Computed values

Formula & Symmetry & System & Method & Volume [Å³/atom] & measured \\
\hline
C16 FeZr$_2$ & - & - & MS2 & 18.4 & volume = 19.01 Å³/atom (diffraction) \\
KTaO3 & Pm-3m & -2% biaxial strain in the (001) plane & rSCAN & 12.3 & unstrained KTaO3 (Pm-3m): volume = 12.69 Å³/atom (298 K, diffraction) \\
ordered BaTi$_{0.5}$Zr$_{0.5}$O$_3$ & P4/mmm & at 4.5 gigapascals & DFT (PBEsol) & 13.3 & - \\
B2 GaCo & - & - & DFT (r2SCAN) & 11.6 & volume = 11.92 Å³/atom (diffraction) \\
Co$_4$RuSi$_{10}$ & Immm & - & DFT (PBE) & 13.3 & - \\
SnAuScLi & F$\bar{4}$3m & - & DFT (PBEsol) & 18.1 & - \\
InB2N2Sb & P3m1 & at 3 GPa & r²SCAN+rVV10 & 11.8 & - \\
ordered GaAs$_{0.25}$Sb$_{0.75}$ & Cm & at 2 gigapascals & MACE-MPA-0 (machine-learned potential) & 27.2 & - \\
4H-gallium(II) selenide & - & under biaxial strain of +3% in the (0001) plane & PBE+D3(BJ) & 25.6 & unstrained GaSe (P63mc): volume = 24.41 Å³/atom (diffraction) \\
Ga$_2$Zn$_3$Cu$_{12}$Eu$_2$ & R$\bar{3}$m & - & PBE+U & 15.3 & - \\
lanthanum copper oxyselenide & P4/nmm & under biaxial strain of +2% in the (001) plane & PET-OMAD-S (machine-learned potential) & 17.9 & unstrained LaCuOSe (P4/nmm): volume = 18.19 Å³/atom (diffraction) \\
CSi$_5$ & P$\bar{3}$m1 & - & DFT (PBEsol) & 16.5 & - \\
Hf5CN4 & I4/m & - & DFT (r2SCAN) & 11.7 & - \\
ordered Sc$_{0.75}$In$_{0.25}$N & Cmmm & under biaxial strain of +1.2% in the (001) plane & DFT (PBE) & 12.1 & - \\
ordered TaW$_{0.5}$Mo$_{0.5}$Se$_4$ & P3m1 & +0.75% strain applied along the [11$\bar{2}$0] axis & PBE+D3(BJ) & 20.6 & - \\
SnCuNi$_2$ & F$\bar{4}$3m & at 4.5 gigapascals & DFT (LDA) & 12.2 & SnCuNi2 (Fm-3m) at ambient pressure: volume = 13.05 Å³/atom (diffraction) \\